## MoCu5 (R-3c)
MACE-MPA-0 (machine-learned potential) results
remark: without LO-TO splitting
highest-frequency Γ mode without LO–TO splitting: 229 1/cm

## Ti3Al (P63/mmc), -2.25% biaxial strain in the (0001) plane, other dimensions held
EAM (force field) results
remark: without LO-TO splitting
highest-frequency Γ mode without LO–TO splitting: 424 1/cm

## γ-TiAl (P4/mmm), +1.2% biaxial strain in the (100) plane
DFT-LDA results
remark: without LO-TO splitting
highest-frequency Γ mode without LO–TO splitting: 307 1/cm

## trigonal Hf₃S₄Se₂ (#164), +2% biaxial strain in the (0001) plane
rev-vdW-DF2 results
remark: without LO-TO splitting
highest-frequency Γ mode without LO–TO splitting: 312 1/cm

## trigonal barium disilicide, -4.5% biaxial strain in the (0001) plane
GGA-PBE results
remark: without LO-TO splitting
highest-frequency Γ mode without LO–TO splitting: 460 1/cm
experiment: BaSi2 (orthorhombic, Pnma): highest zone-centre phonon = 486 cm⁻¹ (film, Raman microscopy)

## CsK3 (Fm-3m)
SevenNet-l3i5 (machine-learned potential) results
remark: without LO-TO splitting
highest-frequency Γ mode without LO–TO splitting: 35 1/cm

## tetragonal AgCuAu₂ (#123)
GGA-PBE results
remark: without LO-TO splitting
highest-frequency Γ mode without LO–TO splitting: 182 1/cm

## Ta3Nb2C5 (R-3m)
PET-OMat-S (machine-learned potential) results
remark: without LO-TO splitting
highest-frequency Γ mode without LO–TO splitting: 637 1/cm

## tetragonal AlCu (#123), +2% biaxial strain in the (110) plane
PET-OMAD-S (machine-learned potential) results
remark: doubtful: it relaxed to a cell whose proportions differ from the given one's by over 8%; without LO-TO splitting
highest-frequency Γ mode without LO–TO splitting: 244 1/cm

## B2 ruthenium aluminide (#221), +1.6% uniaxial strain along [001]
revPBE results
remark: without LO-TO splitting
highest-frequency Γ mode without LO–TO splitting: 304 1/cm

## trigonal PdAgCuIn (#156)
GGA-PBEsol results
remark: without LO-TO splitting
highest-frequency Γ mode without LO–TO splitting: 218 1/cm

## cubic NiCu₂ (#225)
SevenNet-l3i5 (machine-learned potential) results
remark: without LO-TO splitting
highest-frequency Γ mode without LO–TO splitting: 259 1/cm

## tetragonal HfZrN₂ (#123)
r²SCAN results
remark: without LO-TO splitting
highest-frequency Γ mode without LO–TO splitting: 516 1/cm

## cubic LiMg₂Pt (#225), +2% biaxial strain in the (111) plane
PET-OMAD-S (machine-learned potential) results
remark: without LO-TO splitting
highest-frequency Γ mode without LO–TO splitting: 369 1/cm

## orthorhombic Ir₅NiGe₃Si₃ (#44)
SevenNet-l3i5 (machine-learned potential) results
remark: without LO-TO splitting
highest-frequency Γ mode without LO–TO splitting: 394 1/cm

## tetragonal TiAuLi₂ (#123)
PET-OMat-S (machine-learned potential) results
remark: without LO-TO splitting
highest-frequency Γ mode without LO–TO splitting: 443 1/cm

## tetragonal aluminum arsenate (#82)
GGA-PBE results
remark: without LO-TO splitting
highest-frequency Γ mode without LO–TO splitting: 933 1/cm

## 3C-SiC (F-43m), +3% uniaxial strain along [110]
GFN1-xTB (tight binding) results
remark: without LO-TO splitting
highest-frequency Γ mode without LO–TO splitting: 687 1/cm
experiment: unstrained SiC (3C (zinc blende), F-43m): highest zone-centre phonon = 797.5 cm⁻¹ (292 K, FTIR reflectance)

## orthorhombic NbWGeSi₃ (#38)
PET-OMAD-S (machine-learned potential) results
remark: without LO-TO splitting
highest-frequency Γ mode without LO–TO splitting: 356 1/cm

## monoclinic Sn₃Ge₈C (#6)
PET-OMat-S (machine-learned potential) results
remark: without LO-TO splitting
highest-frequency Γ mode without LO–TO splitting: 533 1/cm

## germanium monosulfide, isolated sheet, +1.5% biaxial strain in its plane
SevenNet-0 (machine-learned potential) results
remark: without LO-TO splitting
highest-frequency Γ mode without LO–TO splitting: 231 1/cm

## In4GaAlSb6 (Cm)
PET-OMat-S+D3(BJ) (machine-learned potential) results
remark: without LO-TO splitting
highest-frequency Γ mode without LO–TO splitting: 301 1/cm

## tetragonal aluminium phosphate (#82)
PBE+D3(BJ)-ATM results
remark: without LO-TO splitting
highest-frequency Γ mode without LO–TO splitting: 1066 1/cm

## tetragonal SrAl₂SnO₆ (#121)
SevenNet-0 (machine-learned potential) results
remark: without LO-TO splitting
highest-frequency Γ mode without LO–TO splitting: 725 1/cm

## CsICl2 (R-3m), +4.5% shear strain between [0001] and [1-100]
GGA-PBEsol results
remark: without LO-TO splitting
highest-frequency Γ mode without LO–TO splitting: 264 1/cm

## orthorhombic ScPb₂TaO₆ (#38)
MACE-MPA-0 (machine-learned potential) results
remark: without LO-TO splitting
highest-frequency Γ mode without LO–TO splitting: 710 1/cm
experiment: ScPb2TaO6 (Fm-3m): highest zone-centre phonon = 830 cm⁻¹ (Raman scattering)

## monoclinic Ga₇AlN₆Sb₂ (#6)
MACE-MPA-0 (machine-learned potential) results
remark: without LO-TO splitting
highest-frequency Γ mode without LO–TO splitting: 573 1/cm

## trigonal In₂AlAs₂Sb (#156), at 1 GPa
r²SCAN results
remark: without LO-TO splitting
highest-frequency Γ mode without LO–TO splitting: 323 1/cm

## tetragonal HfNb₄N₅ (#139)
MACE-MPA-0 (machine-learned potential) results
remark: without LO-TO splitting
highest-frequency Γ mode without LO–TO splitting: 557 1/cm

## rocksalt lead(II) sulfide
r²SCAN results
remark: without LO-TO splitting
highest-frequency Γ mode without LO–TO splitting: 65 1/cm
experiment: highest zone-centre phonon = 65 cm⁻¹ (at 300 K)

## tetragonal Sr₂TiNbO₆ (#123), +1.5% biaxial strain in the (001) plane
MACE-MPA-0 (machine-learned potential) results
remark: without LO-TO splitting
highest-frequency Γ mode without LO–TO splitting: 596 1/cm

## tetragonal In₂PAs (#115)
PET-OMat-S (machine-learned potential) results
remark: without LO-TO splitting
highest-frequency Γ mode without LO–TO splitting: 282 1/cm